Simulation summary

| Crystal | Space group | System | experimental value | Theory | Volume per atom [Å3/atom] |
|---|---|---|---|---|---|
| Al2GaP3 | I-4m2 | -1% biaxial strain in the (001) plane | - | r²SCAN | 20.2 |
| Sn2ZrSiO8 | Cmm2 | - | - | PET-OMAD-S (machine-learned potential) | 11.1 |
| PdPt2Co | P4/mmm | - | - | HSE | 14.6 |
| SnSi2 | I-4m2 | +1% biaxial strain in the (001) plane | - | r²SCAN | 24.9 |
| rhombohedral BiBa2SbO6 | - | - | volume 15.66 Å³/atom (diffraction) | mBEEF | 15.8 |
| ordered Sc0.5In0.25Al0.25N | R-3m | +2% uniaxial strain along [0001] | - | GGA-PBEsol | 10.9 |
| HfBa2Se4 | I4/mmm | +1% biaxial strain in the (001) plane | - | HSE | 31.7 |
| Y3Sb2Se | C2/m | - | - | HSE | 27.7 |
| InRh2Gd | I4/mmm | - | - | HISS | 18.1 |
| SnGe2C | R3m | at 6 GPa | - | HSEsol | 17.8 |
| niobium disilicide | Cmcm | +1.2% biaxial strain in the (001) plane | unstrained NbSi2 (P6222): volume 14.60 Å³/atom (diffraction) | GGA-PBEsol | 15.0 |
| Sc2S | P-3m1 | - | - | HSE | 20.6 |
| Ag2RhTi | I4/mmm | at 4.5 GPa | - | HISS | 15.1 |
| GaNiY | P-6m2 | - | - | r²SCAN | 18.6 |
| AuAgBa2O4 | C2/m | - | - | r²SCAN+D4 | 17.8 |
| ZnTa2C | R-3m | - | - | PET-MAD-S 1.6 (machine-learned potential) | 14.0 |
| GaNi2Pd | P4/mmm | -0.8% biaxial strain in the (110) plane | - | HSEsol | 12.3 |
| AgPdY2 | Amm2 | - | - | PET-OMat-S (machine-learned potential) | 23.7 |
| tetragonal barium tungstate | - | -2% biaxial strain in the (001) plane | - | r²SCAN | 16.5 |
| Cd2Pb2PSb3 | C2 | - | - | HISS | 33.1 |
| InOsMoLi | F-43m | - | - | GGA-PBEsol | 15.0 |
| strontium hafnate | Cmcm | +3% biaxial strain in the (010) plane | - | GGA-PBEsol | 14.1 |
| Mg2Sn3 | R-3m | - | - | r²SCAN | 24.7 |
| Ti2YN3 | I4/mmm | - | - | MS0 | 11.3 |